* Sn₂Si₃Ge₅ in R3m: GFN1-xTB (tight binding) average volume per atom 25.1 Å³/atom
* α-Si₃N₄ in P31c, ε_biax = -1.5% in the (112̄0) plane, all other strains zero: HSE06@PBE computed band gap 6.07 eV [experiment: unstrained Si3N4 (P31c): optical gap 5.6 eV (powder, diffuse reflectance edge)]
* Mg₂ZrTiO₆ in P4/mmm: SevenNet-0 (machine-learned potential) average volume per atom 12.8 Å³/atom
* PtCoNi₂Ge₂Si₂ in Pm: r2SCAN meta-GGA (remark: doubtful: it includes the strain energy of another functional's geometry) formation energy per atom -0.38 eV/atom